Calculated properties

Q: What does MS-B86bl give for the (010) surface of Cu7Zn2Ga2 in Imm2 (5.4 Å film)?
A: The computed band gap is 0.0 eV.

Task: estimate the r2SCAN result for the (110) facet of monoclinic barium hafnium oxide (Ba2Hf3O8) in C2/m (d_slab = 11.4 Å).
Answer: ionization potential 5.1 eV

Task: estimate the rVV10 result for orthorhombic chromium gallium selenide (CrGaSe3) in Cmc2_1.
Answer: lowest optical phonon at the zone centre (negative if imaginary) 48.08 cm⁻¹

Task: estimate the HSE12s result for the (100) tetragonal intermetallic MnAuZn2 surface in I-4m2 (d_slab = 6.0 Å) (remark: doubtful: it includes the strain energy of another functional's geometry).
Answer: surface energy 1.0 J/m²

Q: What does r2SCAN give for P substituting for B in trigonal strontium platinum boride (SrPt2B) in P3_212 (1 out of 9)?
A: The lattice constant a is 5.691 Å, the lattice constant c is 7.590 Å, the mean distance from the doped site to its 4 nearest neighbours is 2.313 Å and the change in volume per atom is 1.589 %.

Task: estimate the PBEsol result for hexagonal palladium tin antimonide (Pd6SnSb2) in P-62m.
Answer: formation energy -0.5 eV per atom

Task: estimate the r2SCAN result for Co substituting for Cu in CuAu-ordered copper aluminum disulfide (1 out of 16).
Answer: substitution energy 0.8 eV

Q: What does HSE06 give for tetragonal intermetallic CaY2Cu in P4/mmm?
A: The density of states within about 0.4 eV of the Fermi level is 0.753 states/eV per atom.

Q: What does PBEsol give for Ga substituting for In in Np2Ni2In in P4/mbm (1 in 6) (remark: not the ground state)?
A: The density of states within about 0.4 eV of the Fermi level is 2.659 states/eV per atom, the spin polarisation near the Fermi level is 72.76 %, the net spin moment of the cell is 42.78 μB and the largest spin moment on one atom is 3.177 μB.

Q: What does PET-OMat-S+D3(BJ) (machine-learned potential) give for As substituting for Te (site 3 of 3) in triclinic Mo4S2Se3Te3 in P1 (1 out of 6)?
A: The substitution energy is 0.4 eV.

Task: estimate the r2SCAN result for the (001) surface of Ca3MgIn in Cmcm (5.4 Å film).
Answer: surface energy 0.6 J/m²

Task: estimate the PBEsol result for orthorhombic intermetallic Pt2Cu in Cmcm.
Answer: volume 14 Å³ per atom

Q: What does r2SCAN give for hexagonal intermetallic Hf3Co2Cu3 in P-62m?
A: The lattice constant a is 6.636 Å, the lattice constant c is 3.188 Å, the density is 11.53 g/cm³, the mean distance to the nearest neighbour is 2.561 Å and the mean distance from Cu to its 12 nearest neighbours is 2.837 Å.

Measurements on NaSbS2 (alloy, Fm-3m) find a smallest direct gap of 2.0 eV (film, optical absorption).
Task: estimate the HSE06 result for the (001) α-sodium antimony disulfide surface (d_slab = 14.2 Å).
Answer: computed smallest direct gap 1.434 eV

Q: What does HSE06 give for a neutral Pt-on-Ir antisite defect in monoclinic intermetallic Ir2Co2PtAl5 in C2/m (30-atom supercell, referenced to the pure elements) (remark: doubtful: it includes the strain energy of another functional's geometry)?
A: The formation energy is 0.0 eV.

Task: estimate the PBEsol result for a neutral Ga-on-Se antisite defect (site 4 of 7) in a sheet of In6Ga2TeSe7 (32-site supercell) (remark: doubtful).
Answer: net spin moment of the cell 0.333 μB and largest spin moment on one atom 0.054 μB